Computed values

formula	space group	system	experiment	method	remark	result
cubic STO	Pm-3m	+3% (001) biaxial strain, out-of-plane dimension fixed	SrTiO3 (Pm-3m): band gap 3.26 eV (an indirect gap, at a low temperature, by optical absorption, on a single crystal)	GW (G₀W₀@PBE)	-	calculated band-gap energy 3.1 eV
Ca2TiSiO6	P4/mmm	P4/mmm atomic arrangement with 67% mixed pairs	-	DFT-PBE	-	density 3.977 g/cm3; average nearest-neighbor distance 1.982 Å
1T-tin(IV) sulfide	-	-	highest zone-centre phonon 339 cm⁻¹ (single crystal, room-temperature far-infrared reflectivity)	PBE+D3(BJ)	without LO-TO splitting	highest optical phonon frequency at Γ 335 1/cm
yttrium(III) sulfide (Y2S3)	-	two-dimensional crystal, fixed Y2Se3 cell	-	vdW-DF-cx	-	ionization energy 7.0 eV
manganese(II) telluride (MnTe)	P6_3/mmc	-1.2% biaxial strain parallel to (0001)	-	PET-OMat-S (machine-learned potential)	doubtful: it relaxed to a cell whose proportions differ from the given one's by over 8%	strain energy 1.308 meV atom⁻¹; mean in-plane normal stress in the tension-positive convention -0.560 GPa
TaCrN2	P3m1	-	-	PET-OMat-S (machine-learned potential)	-	minimum optical phonon frequency ω_min at the Γ point (imaginary modes negative) 112.0 1/cm
MnFe	P4/mmm	-1.5% biaxial strain parallel to (100)	-	DFT (LDA)	doubtful	mean atomic volume 10 Å3/atom
VRhCd2	Fm-3m	-	-	MACE-MPA-0 (machine-learned potential)	-	minimum optical phonon frequency ω_min at the Γ point (imaginary modes negative) 107.4 1/cm
ordered GaSe0.75S0.25	P3m1	-	-	SevenNet-l3i5+D3(BJ) (machine-learned potential)	-	mean atomic volume 24 Å3/atom
CuInOS	Pmm2	fixed NaInOS cell	-	DFT-r2SCAN	-	electronic density of states near the Fermi level (within about 0.2 eV) 0.231 states/eV per atom; average v_F 2.465 10⁵ m/s
ZrMoC2	P4/mmm	-	-	DFT (LDA)	-	electronic density of states near the Fermi level (within about 0.2 eV) 0.433 states/eV per atom; average v_F 6.171 10⁵ m/s
ordered Ge0.25Si0.75	P3m1	+2.4% (0001) biaxial strain, out-of-plane dimension fixed	-	PBE0	doubtful: the step to a band edge, which was taken from another method's bands, may not hold here	calculated minimum direct energy gap 1.664 eV
Al4NPAs2	Cm	-	-	DFT-PBE	-	mean atomic volume 19 Å3/atom
TiNbCSi	R3m	-	-	SCAN	-	electronic density of states near the Fermi level (within about 0.2 eV) 0.553 states/eV per atom; average v_F 4.516 10⁵ m/s
Ga5N4As	I-4m2	-	-	PET-MAD-S 1.6 (machine-learned potential)	-	mean atomic volume 13 Å3/atom
ordered W0.5Mo0.5S2	-	two-dimensional crystal, +3% in-plane uniaxial strain perpendicular to the shortest lattice vector	-	DFT (LDA)	-	EA 4.4 eV